MACE-MPA-0 (machine-learned potential) run on tetragonal Ti2Ta5W (P-4m2) finished: bulk modulus K = 161 GPa
DFT (PBEsol) run on orthorhombic ZnCu2Pt6 (Fmmm) finished: bulk modulus K = 241 GPa
vdW-DF-cx run on B2 cobalt aluminide finished: bulk modulus K = 190 GPa [measured: bulk modulus 162 GPa]
DFT (PBEsol) run on tetragonal In8CuCoNi2 (P422), same cell size and shape as Ni2AgCuIn8 finished: bulk modulus K = 65 GPa
MACE-MPA-0 (machine-learned potential) run on orthorhombic Hg4Rh3Ru3Cr2 (Pmmm) finished: bulk modulus K = 149 GPa
DFT (PBEsol) run on tetragonal InAu4Ba2Si3 (P-4m2) finished: bulk modulus K = 86 GPa
DFT (PBEsol) run on trigonal Ti2VSi2C5 (P3m1), same cell size and shape as NbTi2Si2C5 finished: bulk modulus K = 158 GPa
DFT (PBEsol) run on monoclinic BiGaNa (C2/m) finished: bulk modulus K = 19 GPa
PET-OMat-S (machine-learned potential) run on tetragonal HgFe8 (I4/mmm) finished: bulk modulus K = 133 GPa
HSEsol run on tetragonal Ni2RhIrMo4 (P4/mmm) finished: bulk modulus K = 313 GPa
r2SCAN meta-GGA run on orthorhombic Sc3Zn5 (Cmmm) finished: bulk modulus K = 82 GPa
PET-MAD-S 1.6 (machine-learned potential) run on rock salt radium oxide finished: bulk modulus K = 57 GPa